Simulation summary

Formula, Symmetry, System, Method, Result, experiment
ThB4, P4/mbm, -, "PBEsol, at 300 K with vibrations", vibrationally corrected PBEsol equilibrium volume at 300 K 10.74 Å³ per atom, volume 10.83 Å³/atom (diffraction)
Ge2N3Na, "Cmc21, orthorhombic", -, r²SCAN+rVV10, atomic volume 12.1 Å³ per atom, -
CrO6Y2, "C2/c, monoclinic", -, HSE06, calculated smallest direct gap 3.14 eV, -
Br4OW, "I4, tetragonal", -, the Bethe-Salpeter equation (on r²SCAN's bands), "total oscillator strength of the lowest bright exciton 1.92 per nm³; E(S1) − E(T1) 663.1 meV; f_osc (first bright exciton, optimal polarization) 2.9 per nm³; Bethe-Salpeter binding energy Eb of the first singlet exciton 0.452 eV; E(first bright exciton) − E(S1) 38 meV", -
AsCaFOs, "P4/nmm, tetragonal", -, r2SCAN, phonon-limited resistivity at 300 K along the most conductive direction (r2SCAN) 24.69 micro-ohm cm; ρ_max/ρ_min over crystal directions in r2SCAN 465.91; Ziman resistivity ρe-ph at T = 77 K (r²SCAN) 6.91 micro-ohm cm; temperature coefficient of the phonon-limited resistivity at 300 K in r2SCAN 0.353 % per K; electron mean free time in the Drude model at 300 K 16.4 fs; ħω_p (r²SCAN) 2.84 eV, -
BrF2IRa2, "P4mm, tetragonal", -, r2SCAN, ΔHf -3.24 eV/atom, -
AlGaPt, "F-43m, cubic", -, r2SCAN, density ρ 9.37 g/cc; energy above the convex hull of competing phases 7 meV per atom; cohesive energy per atom 4.84 eV/atom; electronic DOS g(EF) 0.36 per eV per atom, -
MgCd4Se5, I-4, -, r²SCAN+rVV10, magnetization M 0.00 μ_B/atom, -
CoO3Sc, "R3c, rhombohedral", -, the Bethe-Salpeter equation (on r²SCAN's bands), "Bethe-Salpeter binding energy Eb of the first singlet exciton 0.725 eV; splitting between the lowest singlet exciton and the first bright exciton 340 meV; total oscillator strength of the lowest bright exciton 0.31 per nm³; f_osc (first bright exciton, optimal polarization) 0.5 per nm³; E(S1) − E(T1) 501.9 meV", -
Cs2Pd3S4, "Fmmm, orthorhombic", -, r2SCAN, calculated Eg 1.54 eV, -
GeLi3, "R-3m, rhombohedral", -, "r²SCAN, from the optical spectrum", Drude plasma frequency 3.61 eV, -
BeLi6O4, "Pban, orthorhombic", "temperature: 300, bands: hse06, carriers: holes, doping: 19", "AMSET (r²SCAN's bands fitted to HSE06's, with spin-orbit coupling)", "Seebeck coefficient calculated with AMSET at 300 K and a hole concentration of 10¹⁹ cm⁻³ 405 uV/K; peak thermoelectric power factor (PF) for holes calculated with AMSET at 300 K 14.5 μW/(cm K²); dimensionless figure of merit at 300 K, optimized over hole concentration, for an assumed phonon thermal conductivity 0.26", -
Br4GaH4N, "I41/a, tetragonal", -, HSE06+D3, atomic volume 20.2 Å³ per atom, -
beta-GaSe, -, -, "r²SCAN with independent particles and vdW-DF-cx's gap, where absorption reaches 1 per μm", threshold energy hν for an absorption coefficient of 1 per micron 1.51 eV, -
CaZn2Si2, I4/mmm, -, "PBEsol, quasi-harmonic to first order", "average linear thermal expansion coefficient at 300 K (PBEsol) 16.1 ppm/K; average αL (PBEsol, 300–1000 K) 17.1 ppm/K; average Grüneisen parameter at 300 K (PBEsol) 1.65", -
MgNa2S4Si, "I-4, tetragonal", -, r2SCAN, magnetization M 0.00 μ_B/atom, -